Computed values

Al12P9SbAs2 in Cm by DFT-PBE => mean atomic volume 22.0 Å3/atom
GaIn2AsSb2 in Imm2 by MACE-MPA-0 (machine-learned potential) => mean atomic volume 31.8 Å3/atom
zinc-blende BeSe in F-43m by DFT-PBE => mean atomic volume 17.4 Å3/atom
CSi4 in P1 by GFN1-xTB (tight binding) => mean atomic volume 17.0 Å3/atom
Co2CeSi2 in I4/mmm by PET-OMat-S (machine-learned potential) => mean atomic volume 15.2 Å3/atom; vs measured: volume = 15.34 Å³/atom (diffraction)
MnPtMgO4 in Imma by DFT-PBEsol => mean atomic volume 11.5 Å3/atom
ordered GaAs0.5Sb0.5 in P3m1 by DFT-PBE => mean atomic volume 26.8 Å3/atom
Na2Li4InSb in R-3m by DFT-PBEsol => mean atomic volume 20.2 Å3/atom
ScInGa2N4 in P1 by GFN1-xTB (tight binding) => mean atomic volume 11.8 Å3/atom
Sn3HfSe2S6 in C2/m by r2SCAN+rVV10 => mean atomic volume 23.9 Å3/atom
AuZr4P in P4/mcc by DFT-PBEsol => mean atomic volume 19.1 Å3/atom
GaInAg2Se4 in I-4 by DFT-PBE => mean atomic volume 27.3 Å3/atom
NbTiO4 in I-4m2 by MACE-MPA-0 (machine-learned potential) => mean atomic volume 12.5 Å3/atom
ZrSiO4 in I-4m2 by SevenNet-l3i5 (machine-learned potential) => mean atomic volume 24.1 Å3/atom; vs measured: ZrSiO4 (I41/amd): volume = 10.93 Å³/atom (diffraction)
ordered InSe0.75S0.25 in Pm by r2SCAN+D3(BJ) => mean atomic volume 28.8 Å3/atom
zinc-blende InP in F-43m by DFT-PBE => mean atomic volume 26.4 Å3/atom; vs measured: volume = 25.03 Å³/atom (diffraction)